Simulation summary

Formula; Space group; System; Theory; Remark; Result; experiment
C52H32N6; P-1, No. 2; at a pressure of 1 GPa; DD-RSH-CAM; -; calculated VBM–CBM gap 3.58 eV; -
BiNiO3; R3c, No. 161; uniaxial [0001] strain of -1%; HSE; -; calculated VBM–CBM gap 0.00 eV; unstrained BiNiO3 (triclinic distorted perovskite, P-1): band gap 1.1 eV (powder, soft X-ray emission and absorption)
UPd5Al2; I4/mmm; -; r²SCAN-L; -; magnetic moment per atom 0.30 μB per atom; -
Hg3Mg5S7Se; P3m1, No. 156; under biaxial strain of +2% in the (0001) plane, other dimensions fixed; GGA-PBEsol; -; electron effective mass 0.12 m_0; -
ZnSnAsP; I212121, No. 24; uniaxial [100] strain of +3.6%; LDA; doubtful: the gap is so narrow that the bands may be crossed or inverted; calculated VBM–CBM gap 0.06 eV; -
CdPt4Zn3; I4/mmm, No. 139; -; GGA-PBEsol; -; ΔE_f -0.48 eV per atom; -
Co6Ge5Al; Cmmm, No. 65; -; r²SCAN; -; "near-Fermi-level density of states (DOS, window half-width ≈ 0.4 eV) 0.246 states/eV per atom; spin polarisation of the electronic states near the Fermi level 25.13 %; largest single-site spin moment (m_max) 0.952 Bohr magnetons"; -
RuNi5Cu2; P-6m2, No. 187; -; GGA-PBEsol; -; atomic volume 11.2 Å^3/atom; -